Simulation summary

We ran DFT-r2SCAN on ordered Sn0.5Ge0.5(10-11) (P63/mmc, #194) (H-capped slab of thickness 10.9 Å) and found that its E_vac − E_VBM is 4.58 eV. We ran DFT-PBEsol on PbBiO2Cl(110) (Cmcm, #63) (20.4 Å slab) and found that its E_vac − E_VBM is 5.37 eV. We ran DFT-HSE06 on In6N3PAs2(10-10) (P31m, #157) (11.5 Å slab) and found that its E_vac − E_VBM is 4.98 eV. When the (100) surface of In3Al2P3As2 (Imm2) (8.2 Å film) is calculated with WC, the E_vac − E_VBM is 4.99 eV. When a sheet of ZrSe2 (P-6m2) (2 layers) is calculated with HSE06+D3, the E_vac − E_VBM is 6.06 eV. Experimentally, ZrSe2 (P-3m1) has an ionisation energy of 6.12 eV (single crystal, (001) face, photoemission). We ran DFT-PBEsol on α-cristobalite BeF2(001) (9.9 Å slab) and found that its E_vac − E_VBM is 9.40 eV. When ZrSnS4(110) (Imma, #74) (10.3 Å slab) is calculated with HSE03, the E_vac − E_VBM is 6.68 eV. We ran HISS on BaZnTiSe4(100) (P4/nbm, #125) (4.1 Å slab) and found that its E_vac − E_VBM is 6.35 eV. When the (100) surface of HgS (Pmn21) (15.3 Å film) is calculated with HSEsol, the E_vac − E_VBM is 6.06 eV. In the lab, HgS (phase not stated) shows an ionisation energy of 5.9 eV (photoelectric threshold). We ran DFT-HSE06 on HgP2(100) (Pna21, #33) (19.6 Å slab) and found that its E_vac − E_VBM is 5.12 eV. We ran DFT-r2SCAN on a free-standing 2D crystal of Si2Se (Cmcm, #63) (1L) and found that its E_vac − E_VBM is 4.90 eV. We ran DFT-HSE06 on the (11-20) surface of BaSnO3 (R-3) (5.7 Å film) and found that its E_vac − E_VBM is 6.28 eV. When BaSnO3 (Pm-3m) is measured, the ionisation energy is 7.01 eV. When Ba3Lu2O6(101) (I4/mmm, #139) (12.6 Å slab) is calculated with EV93, the E_vac − E_VBM is 3.60 eV. When ordered Hg0.5Zn0.5S(010) (Pna21, #33) (11.9 Å slab) is calculated with DFT-r2SCAN, the E_vac − E_VBM is 6.08 eV. We ran DFT-HSE06 on the (010) surface of SiGe (P21/m) (3.9 Å film, hydrogen-capped) and found that its E_vac − E_VBM is 5.37 eV. When In2Ga2AlN5(100) (C2, #5) (11.1 Å slab) is calculated with DFT-HSE06, the E_vac − E_VBM is 4.61 eV. We ran DFT (LDA) on stannite Ag2CdGeSe4(100) (I-42m, #121) (5.9 Å slab) and found that its E_vac − E_VBM is 5.57 eV. When a free-standing 2D crystal of ordered In0.5Ga0.5S (Cm, #8) (layer count 3) is calculated with HSE06+D3 (remark: doubtful), the E_vac − E_VBM is 5.83 eV. We ran DFT-PBEsol on Cs2TlSb(010) (Imm2, #44) (9.4 Å slab) and found that its E_vac − E_VBM is 2.27 eV. When MgZn2Te3(010) (Cc, #9) (13.2 Å slab) is calculated with DFT (LDA), the E_vac − E_VBM is 5.44 eV. When KAuCl2(11-20) (P63/mmc, #194) (9.9 Å slab) is calculated with DFT-PBEsol, the E_vac − E_VBM is 6.09 eV. When CoPSe(010) (Pca21, #29) (11.1 Å slab) is calculated with DFT-HSE06, the E_vac − E_VBM is 5.68 eV. When a free-standing 2D crystal of TlHCl2 (P21/m, #11) (layer count 2) is calculated with DFT-PBEsol, the E_vac − E_VBM is 6.81 eV. We ran HSE12s on Ti2Te3(010) (C2/m, #12) (5.6 Å slab) and found that its E_vac − E_VBM is 4.47 eV.